Within optB88-vdW, a sheet of 3R-MoSSe (space group R3m) (1 layer) (remark: doubtful) is found to have an electron affinity χ of 4.0 eV.
In experiments on CdSe (P63mc), the electron affinity is 4.87 eV (photoemission ionisation energy minus band gap). Within r2SCAN, the (110) surface of zinc-blende CdSe (space group F-43m) (4.3 Å film) is found to have an electron affinity χ of 3.7 eV.